Simulation summary

PBEsol+DMFT run on CrIrGa [P3m1, #156] finished: maximum dynamically screened moment of a d shell in the paramagnetic state = 3.407 Bohr magnetons, maximum instantaneous local moment of a d shell = 3.656 Bohr magnetons
DSH run on Cl [Cmce, #64], uniaxially strained by +1.5% along [100] (remark: doubtful: the step to a band edge, which was taken from another method's bands, may not hold here) finished: calculated band gap = 6.57 eV
SOGGA run on Fe9Al2Ga [C2/m], Immm order finished: density of electronic states g(E) within roughly 0.4 eV on either side of the Fermi level = 1.008 states/eV per atom, electron spin polarization in an energy window around EF = -23.97 %, largest on-site spin moment = 2.341 Bohr magnetons
DFT-r2SCAN run on chalcopyrite AgAlS₂, +2% (100) biaxial strain finished: elastic strain energy = 3.464 meV atom⁻¹, average in-plane normal stress (+ tensile, − compressive) = 1.328 GPa
DFT-PBEsol run on Y₃GaO₆ [Cmc2₁, #36], at p = 2.5 GPa finished: calculated Eg^dir = 3.919 eV; vs experimental value: Y3GaO6 (Cmc21) at ambient pressure: band gap 5.49 eV (powder, UV-visible absorption)
PBEsol+SOC run on MgSn2Sb2 [R-3m], on the lattice of MgSn2As2 finished: density of electronic states g(E) within roughly 0.2 eV on either side of the Fermi level = 0.309 states/eV per atom
MACE-MPA-0 (machine-learned potential) run on CsRbSn₂O₃ [R3̄m, #166] finished: volume = 27.9 A^3/atom
PBEsol+DMFT run on Cr₄GaTe₄Se₄ [F4̄3m, #216] finished: calculated band gap = 0.00 eV
DFT-HSE06 run on Mo2Ag2CoAl3 [P4mm] (remark: doubtful: the run may have ended in a false, metastable or unconverged electronic or spin state) finished: B0 = 126 GPa
DFT-HSE06 run on InScBrI3 [P1] finished: calculated band gap = 2.55 eV
DFT-r2SCAN run on Fe₂RuNi₂Cu [C2, #5], FM configuration (remark: doubtful) finished: volume = 11.8 A^3/atom
DFT-HSE06 run on Hf₃WCo₂Ge₃ [Amm2, #38] finished: density of electronic states g(E) within roughly 0.2 eV on either side of the Fermi level = 0.318 states/eV per atom